DFT results

sX-LDA predicts that Sn5Ge4C3 [No. 156] has a theoretical E_gap of 0.0 eV.
PET-OMat-S (machine-learned potential) predicts that TaNi [Cmcm] has an average volume per atom of 15 A^3/atom.
DFT-r2SCAN gives TlCd2BO3BrCl [R3] an E_form of -1.6 eV per atom.
optB88-vdW predicts that TaAg2Ga3 [No. 99] has a theoretical E_gap of 0.0 eV.
HISS gives Al2In2N2PAs [Pmm2] (+2% biaxial strain in the (100) plane) (remark: without LO-TO splitting) a maximum zone-center phonon frequency (no LO-TO splitting) of 540 cm-1.
DFT-r2SCAN gives Rb2PtF6 [No. 225] a min. optical phonon freq. at Γ (imag. as negative) of 71.09 cm-1.
DFT-PBEsol gives RhCu3 [No. 25] (remark: doubtful) an average Fermi velocity of 3.509 10⁵ m/s.
GW (G₀W₀@r2SCAN) predicts that CsRb5Au2Br4 [No. 12] (-1.5% (001) biaxial strain, out-of-plane dimension fixed) has a theoretical minimum direct band gap of 5.478 eV.
r2SCANh gives Rb2BeCdAs2 [No. 115] a theoretical minimum direct band gap of 1.322 eV.
DFT-r2SCAN gives Cu2B2S3Se [No. 5] (-2% equibiaxial strain in (001)) a unit-cell parameter a of 10.23 angstrom, a cell parameter along the b axis of 4.913 angstrom, a lattice constant c of 5.183 angstrom, a ρ of 4.681 g/cc, a mean nearest-neighbour distance of 2.024 angstrom and a min. Cu–1NN distance of 2.244 angstrom.
HSE12s+SOC predicts that NiRhAl2 [R3m] has a density of electronic states g(E) within roughly 0.2 eV on either side of the Fermi level of 0.347 states/eV per atom and an average Fermi velocity of 5.674 10⁵ m/s.
DFT-r2SCAN gives CuPN2 [No. 122] a unit-cell parameter a of 4.460 angstrom, a lattice constant c of 7.671 angstrom, a ρ of 5.333 g/cc and a mean nearest-neighbour distance of 1.757 angstrom. In the lab, it shows a = 4.503, c = 7.616 Å (powder X-ray diffraction).
rVV10 predicts that LaIBr2 [No. 36] (+1% [100] uniaxial strain) has a min. optical phonon freq. at Γ (imag. as negative) of 47.39 cm-1.
DFT-r2SCAN predicts that BaCaIrAgN [Imma] (+1% biaxial strain in the (001) plane) (remark: without LO-TO splitting) has a maximum zone-center phonon frequency (no LO-TO splitting) of 797 cm-1.
PET-OMat-S (machine-learned potential) gives TaNiGe2 [P4/mmm] a min. optical phonon freq. at Γ (imag. as negative) of 71.57 cm-1.
PET-OMat-S+D3(BJ) (machine-learned potential) gives TaMnCoAl [No. 216] (pressure: 1.5 GPa) an average volume per atom of 13 A^3/atom.